Computed values

Q: What does PBEsol+SOC give for SrTiB4 (No. 191)?
A: The near-Fermi-level density of states (DOS, window half-width ≈ 0.2 eV) is 0.347 states/eV per atom.

Q: What does MACE-MPA-0 (machine-learned potential) give for W2PtAl3 (No. 166)?
A: The wavenumber of the lowest-lying optical phonon at the Brillouin zone centre (negative if imaginary) is -82.53 cm⁻¹.

Q: What does HSE06 hybrid DFT give for LiY2Cu2 (No. 127) (under 4 GPa)?
A: The calculated E_gap is 0.00 eV.

Q: What does DFT (PBEsol) give for ordered SnPbS0.5Se1.5 (No. 156)?
A: The average volume per atom is 33.0 Å³ per atom.

Task: estimate the AM05 result for Co2Au2InSb (No. 187).
Answer: near-Fermi-level density of states (DOS, window half-width ≈ 0.2 eV) 0.829 states/eV per atom, spin polarisation of the electronic states near the Fermi level -35.40 % and highest spin magnetic moment among all atomic sites 0.493 μB

Task: estimate the rVV10 result for C2H6N4Se2 (No. 14) (+1% isotropic strain within the (001) plane).
Answer: electron effective mass m* 2.87 m_0

Task: estimate the GAM result for La2NiGaO6 (No. 12) (non-spin-polarized) (remark: doubtful: it includes the strain energy of another functional's geometry).
Answer: energy with respect to the ferromagnetically initialized state 186.5 meV per Ni atom

Task: estimate the HSE06 hybrid DFT result for Rb3MnO4 (No. 121).
Answer: calculated E_gap 3.70 eV

Q: What does HSE12 give for Mo2FePt9 (No. 123)?
A: The near-Fermi-level density of states (DOS, window half-width ≈ 0.4 eV) is 0.385 states/eV per atom, the spin polarisation of the electronic states near the Fermi level is 16.13 % and the highest spin magnetic moment among all atomic sites is 3.983 μB.

Task: estimate the SG4 result for Li2BeSnSe4 (No. 82) (under 1.5 GPa).
Answer: average volume per atom 21.7 Å³ per atom

Task: estimate the PBEsol+DMFT result for CaFe2Si2 (No. 139).
Answer: largest lasting magnetic moment of any d shell in the paramagnetic regime 0.558 μB, max. d-shell μ_inst 1.765 μB and mass enhancement factor 1.672

Q: What does r2SCAN meta-GGA give for SnSO3 (P21/m)?
A: The theoretical density is 4.190 g/cm3, the average distance from each atom to its closest neighbor is 1.679 angstrom, the length of lattice vector a is 4.621 angstrom, the cell parameter along the b axis is 5.415 angstrom, the cell parameter along the c axis is 6.614 angstrom and the average Sn-site bond length (9 nearest neighbors) is 2.873 angstrom.

Task: estimate the PET-OMAD-S (machine-learned potential) result for ordered Hf0.5Ti0.5As0.5Sb0.5 (No. 156) (P3m1-type order, 38% pairs of dissimilar atoms).
Answer: incompressibility 112 GPa

Task: estimate the DD-RSH-CAM result for fergusonite yttrium niobate (No. 15).
Answer: calculated E_gap 6.41 eV
Experiment gives it a band gap of 4.55 eV (monoclinic fergusonite, powder, UV-vis diffuse reflectance).

Q: What does PBEsol+D3(BJ)+SOC give for C3H12TlN (R3m) (at 3 GPa)?
A: The calculated smallest valence-to-conduction band gap at the same k-point is 4.352 eV.

Task: estimate the PBEsol+D3 result for Zn7STe6 (No. 119).
Answer: hole effective mass (harmonic mean over directions) 0.210 m_0

Q: What does PET-OMat-S (machine-learned potential) give for HfIrSn (No. 62)?
A: The incompressibility is 112 GPa.

Q: What does HSE06 hybrid DFT give for La2CuIrAs2O2 (P-4m2) (-3% biaxial strain in the (001) plane)?
A: The near-Fermi-level density of states (DOS, window half-width ≈ 0.2 eV) is 0.305 states/eV per atom.

Q: What does SevenNet-l3i5 (machine-learned potential) give for Sc2MnCuGe4 (Amm2)?
A: The average volume per atom is 16.3 Å³ per atom.

Q: What does AM05 give for Pt2PdSi2 (No. 127)?
A: The near-Fermi-level density of states (DOS, window half-width ≈ 0.2 eV) is 0.139 states/eV per atom.

Task: estimate the DFT (PBEsol) result for SnTiSe4 (No. 112).
Answer: near-Fermi-level density of states (DOS, window half-width ≈ 0.4 eV) 0.262 states/eV per atom

Q: What does HSE06 hybrid DFT give for Hf4GaO8 (No. 216)?
A: The average volume per atom is 15.1 Å³ per atom.

Q: What does DFT (PBEsol) give for ordered Si0.5Ge0.25Sn0.25 (No. 25) (+3% isotropic strain within the (001) plane)?
A: The wavenumber of the lowest-lying optical phonon at the Brillouin zone centre (negative if imaginary) is 75.67 cm⁻¹.

Q: What does sX-LDA give for Hf3Zr3CoSb2 (P-62m)?
A: The near-Fermi-level density of states (DOS, window half-width ≈ 0.2 eV) is 0.467 states/eV per atom.